IrRu3 in P63/mmc by DFT-r2SCAN → ab-plane electron-phonon resistivity at 300 K 8.073 μΩ·cm, 300 K lattice-scattering resistivity along c 6.303 μΩ·cm, EPC constant λ 0.434, conduction-electron mean free path at 300 K 7.838 nm
Cs2ScAlTe4 in C2 by DFT (LDA) → cell volume per atom 39.1 Å3/atom
SrCaF4 in R-3m by PET-MAD-S 1.6 (machine-learned potential) → directionally averaged lattice thermal conductivity κL at 300 K 4.296 W/m·K, lattice contribution to the thermal conductivity normal to the c axis at 300 K 4.391 W/m·K, lattice thermal conductivity parallel to c (300 K) 4.107 W/m·K, average lattice thermal conductivity of the isotopically pure crystal at 300 K 4.302 W/m·K; vs experiment: SrCaF4 (alloy, Fm-3m): thermal conductivity 3.38 W/(m K) (295 K)
hexagonal TiPdSi in #187 by PET-OMAD-S (machine-learned potential) → cell volume per atom 14.4 Å3/atom
Te2P2S in R-3m by DFT (LDA) → elastic modulus C13 20.63 GPa, elastic modulus C33 48.47 GPa, elastic modulus C44 17.96 GPa, ν (Hill average) 0.229
In4P3Te in Pm-3m by SCAN → electronic density of states near the Fermi level (within about 0.4 eV) 0.350 states/eV per atom
trigonal Ta2Mo3VC3 in #156 by DFT-r2SCAN → ab-plane electron-phonon resistivity at 300 K 28.80 μΩ·cm, 300 K lattice-scattering resistivity along c 42.30 μΩ·cm, EPC constant λ 0.441, conduction-electron mean free path at 300 K 4.545 nm
trigonal Bi3SbTe4I4 in #156 by DFT (LDA) → bulk modulus B 26 GPa